Calculated properties

HSE03 gives rock-salt LiBr in Fm-3m a calculated band gap of 6.0 eV. When it is measured, the band gap is 7.6 eV (rock salt, mostly low-temperature values).
vdW-DF2 gives the niobium tungsten selenide NbWSe4 in C2/m (+2% biaxial strain in the (100) plane) a calculated band gap of 0.0 eV.
PBE0 gives cubic SrTiO3 in Pm-3m (+1.5% biaxial strain in the (111) plane, other dimensions held) a calculated band gap of 3.9 eV. In the lab, unstrained SrTiO3 (Pm-3m) shows a band gap of 3.2 eV (bulk).
GFN1-xTB (tight binding) gives MoSSe3W in P3m1 a calculated band gap of 1.2 eV.
r2SCAN+D4 predicts that the silver magnesium gallium selenide AgMg2GaSe4 in Pmn21 (+1.2% biaxial strain in the (010) plane) has a calculated band gap of 2.0 eV.
HSE06@PBE gives the potassium lanthanum oxide KLaO2 in R-3m (+3.6% biaxial strain in the (10-10) plane) a calculated band gap of 5.3 eV.
HSE06 gives an isolated sheet of ordered W0.5Mo0.5S2 a calculated band gap of 2.2 eV.
RPBE gives the vanadium selenide V2Se5 in I4/mmm a calculated band gap of 0.0 eV.
HSE06@PBE predicts that MgCd2Zn3O6 in Cm (at 10 GPa) has a calculated band gap of 2.2 eV.
PBE0 gives rock-salt calcium sulfide in Fm-3m a calculated band gap of 4.7 eV. Measurements on it find a band gap of 4.41 eV.
r2SCAN gives the strontium zirconium titanium oxide Sr2ZrTiO6 in I4/m a calculated band gap of 3.1 eV.
WC predicts that Co3Ge2PtSi2 in Pm (+1% uniaxial strain along [001]) has a calculated band gap of 0.0 eV.
PBE predicts that GeMgO2 in Pm has a calculated band gap of 1.3 eV.
r2SCAN gives the tantalum niobium carbide TaNb2C3 in Amm2 a calculated band gap of 0.0 eV.
PBE gives ordered Hf0.5Ti0.5O2 in P2/c (-0.5% uniaxial strain along [001]) a calculated band gap of 3.1 eV. In the lab, Hf0.5Ti0.5O2 (orthorhombic, Pbcn) shows an optical gap of 3.42 eV (film, annealed, indirect allowed transition, XPS Hf:Ti 0.38:0.62, optical absorption).
LDA predicts that the barium strontium hafnium oxide Ba2SrHf3O9 in Cmmm has a calculated band gap of 3.4 eV.
r2SCAN gives SSeTi in P3m1 (on the lattice of ZrSSe) a calculated band gap of 0.4 eV.
PBEsol+D3 predicts that the rubidium lanthanum tin oxide RbLaSn2O6 in P4/mmm (+1.5% biaxial strain in the (100) plane) has a calculated band gap of 1.1 eV.
PBE predicts that Ga5P4As in I-4m2 has a calculated band gap of 1.3 eV. In experiments on Ga5P4As (alloy, F-43m), the band gap is 2.2 eV (300 K).
LDA (VWN) predicts that intermetallic Ti2NbPt in Fm-3m has a calculated band gap of 0.0 eV.
HSE06@PBE gives cubic aluminum fluoride (-1% biaxial strain in the (001) plane) a calculated band gap of 10.2 eV. Experiment gives unstrained AlF3 (R-3c) a band gap of 11.0 eV (approximate value).
r2SCAN gives In2GaP2As in P3m1 a calculated band gap of 0.6 eV.
r2SCAN predicts that Cs2PtC2 in P-3m1 (-2.25% biaxial strain in the (10-10) plane) has a calculated band gap of 1.1 eV.
PBE gives Heusler AlRu2Ti in Fm-3m a calculated band gap of 0.0 eV.